{"compound": "NaMgP", "space_group": "P4/nmm", "system": "temperature: 300", "method": "r²SCAN", "lattice thermal conductivity in its best direction at 300 K by the Boltzmann equation in r2SCAN [W/(m K)]": 2.85, "lattice thermal conductivity in its worst direction at 300 K by the Boltzmann equation in r2SCAN [W/(m K)]": 1.73, "ratio of the best direction's lattice thermal conductivity to the worst's at 300 K by the Boltzmann equation in r2SCAN": 1.65, "mean lattice thermal conductivity with one isotope of each element at 300 K by the Boltzmann equation in r2SCAN [W/(m K)]": 2.51, "mean width of the phonons, as a share of their frequency, at 300 K by the Boltzmann equation in r2SCAN [%]": 5.4, "free path beyond which half of the heat is carried at 300 K by the Boltzmann equation in r2SCAN [nm]": 4.7}
{"compound": "strontium vanadium oxide (Sr19V12O49)", "space_group": "P3, No. 143", "system": "element: O", "method": "r²SCAN, with a core hole", "mean O 1s binding energy with a core hole [eV]": 529.46, "range of the O 1s binding energies over the sites [eV]": 3.37}
{"compound": "hafnium tantalum telluride (HfTaTe)", "space_group": "P4/nmm, No. 129", "method": "r²SCAN+rVV10", "spin polarisation of the current, negative for the minority spin [%]": 0.0, "root-mean-square Fermi velocity [10⁵ m/s]": 3.90, "lowest plasma frequency of any direction [eV]": 1.51, "resistivity times mean free path [10⁻¹⁶ Ω m²]": 21.1, "resistivity times mean free path, along the best axis [10⁻¹⁶ Ω m²]": 15.4, "resistivity times mean free path, along the worst axis [10⁻¹⁶ Ω m²]": 84.9}
{"compound": "As4 B5 O20 Sb1", "space_group": "I-4, No. 82", "method": "an optimally tuned hybrid with spin-orbit coupling", "calculated band gap [eV]": 7.42}
{"compound": "magnesium zirconium nitride (MgZr2N3)", "space_group": "I4/mmm, No. 139", "method": "r²SCAN", "net moment [μB per atom]": 0.00}
{"compound": "Bi2Sb2Te3", "space_group": "R-3m", "method": "r²SCAN+rVV10", "density [g/cm³]": 7.37, "energy above competing phases [meV/atom]": 14, "cohesive energy [eV/atom]": 2.78, "states at Fermi level [per eV per atom]": 0.02}
{"compound": "Mn1 P1 Si1", "space_group": "C2/m, No. 12", "method": "r²SCAN", "energy of formation [eV per atom]": -0.29}
{"compound": "lithium lead iodide (Li3PbI5)", "space_group": "Cm, No. 8", "method": "r²SCAN+rVV10", "mean electron mass [electron masses]": 0.27}
{"compound": "F9 H3 K4 Mg4", "space_group": "Pm-3n, No. 223", "method": "r²SCAN, quasi-harmonic to first order", "mean linear thermal expansion at 300 K by r2SCAN [10⁻⁶/K]": 19.1, "mean Grüneisen parameter at 300 K by r2SCAN": 1.42, "thermal pressure coefficient at 300 K by r2SCAN [MPa/K]": 3.58}
{"compound": "thorium beryllium germanide (ThBeGe)", "space_group": "P63/mmc, No. 194", "method": "r²SCAN", "resistivity at 300 K [μΩ cm]": 13.6}
{"compound": "LaSi (lanthanum monosilicide)", "space_group": "Cmcm, No. 63", "measured": "LaSi (Pnma): volume 25.16 Å³/atom (diffraction)", "method": "r²SCAN", "volume [Å³ per atom]": 25.9}
{"compound": "lithium magnesium palladium antimonide (LiMgPd2Sb2)", "space_group": "P-4m2, No. 115", "method": "r²SCAN, for the best-conducting or the mean polarisation", "energy of the lowest plasmon for the best-conducting or the mean polarisation [eV]": 2.59}